compound; symmetry; case; experiment; theory; remark; result
Pd2GeSi; P21; (001) surface, 5.4 Å film; -; PET-MAD-S 1.6 (machine-learned potential); -; E_surf 0.82 J/m^2
In2Ga3N2As3; Imm2; (100) surface, 5.8 Å film; -; MACE-MPA-0 (machine-learned potential); -; E_surf 0.55 J/m^2
diphosphorus triselenide (P2Se3); P21/c; two-dimensional structure, 2 layers; -; r2SCAN+D3(BJ); -; ionization potential 5.52 eV
ordered SrHf0.5Zr0.25Ti0.25O3; P4/m; -; -; PBEsol; -; Γ-point frequency of the computational cell's topmost phonon branch 836.8 cm-1
tetragonal germanium oxide; -; (001) surface, 5.8 Å film; -; PBEsol; -; "average distance from each atom to its closest neighbor 1.799 Å; separation of the film's two opposite outermost atomic planes 5.769 Å; min. internuclear distance 1.799 Å"
Hf3SnSe2S6; -; Se_S (q = 0) defect (next to 2 Hf and 1 Sn) in a sheet, 36-atom cell; -; PBEsol; -; EA 6.14 eV
ordered Hf0.5Ti0.5N; P4/mmm; (110) surface, 4.4 Å film; -; PBE; doubtful: the k-mesh, or the interpolation on it, may be too coarse; N(E) within ~0.2 eV of EF 0.538 states/eV per atom
CrMoCN; P3m1; (11-20) surface, 5.6 Å film; -; vdW-DF-cx; doubtful; theoretical band gap 0.00 eV
ordered Zn0.5Cd0.5S; P-4m2; -; -; PBEsol; -; K0 70 GPa
GaAl2P2As; Imm2; (010) surface, 9.8 Å film; -; r²SCAN; -; ionization potential 5.65 eV
GaAl3Sb4; Pm; -; -; SCAN; doubtful: it includes the strain energy of another functional's geometry; ΔHf -0.20 eV atom⁻¹
cadmium mercury telluride (CdHg2Te3); P2; In_Hg defect (site 2 of 3), 1 in 8; -; revTPSS; -; theoretical electronic gap between occupied and empty levels 0.000 eV
NaO3Br; P213; (001) surface, 6.7 Å film; -; r²SCAN; -; ionization potential 7.04 eV
T2-phase sodium niobium oxide; -; -; NaNbO3 (Pbcm): volume = 11.89 Å³/atom (diffraction); PBE; -; average volume per atom 12.2 Å³ per atom
BaCdSbF; P4/nmm; (100) surface, 9.3 Å film; -; PBE; -; E_surf 0.46 J/m^2
ordered In0.6Al0.4P0.8Sb0.2; Cm; (010) surface, 4.1 Å film; -; HSE06@PBE; -; ionization potential 5.90 eV
intermetallic AgSc; -; (110) surface slab, about 7 Å thick, with Zn for the outermost Sc; -; PBE; -; electron work function 4.11 eV
ordered YSc0.5In0.5N2; C2/m; (010) surface, 8.4 Å film; -; HSE03; -; theoretical band gap 1.09 eV
Ni3Sn2Sb2; C2/m; (001) surface, 5.0 Å film; -; PBEsol; -; electron work function 4.54 eV
BiSbTe3; R3m; two-dimensional structure, 2 layers; -; PBE+D3(BJ); -; energy of cleavage 0.47 J/m^2
Cd4HgSSe4; Cm; -; -; PBEsol; -; "lattice parameter along the a axis 7.403 Å; b-axis length 4.284 Å; unit-cell parameter c 17.63 Å; density 5.987 g/cc; average distance from each atom to its closest neighbor 2.605 Å; mean bond length at the Cd site for 4-fold coordination 2.614 Å"
HfZrN; Pmn21; (100) surface, 4.9 Å film; -; PBE; -; electron work function 3.44 eV
Fe2Co; Fmmm; (010) surface, 9.9 Å film; -; RPBE; doubtful: it includes the strain energy of another functional's geometry; E_surf 2.28 J/m^2
wulfenite (PbMoO4); I41/a; Ta substituting for Mo, 1 in 4; -; r²SCAN; doubtful: the moment doesn't fit the electron count, so bands are partly filled on this k-mesh; "theoretical largest gap near EF 2.491 eV; theoretical electronic gap between occupied and empty levels 0.000 eV"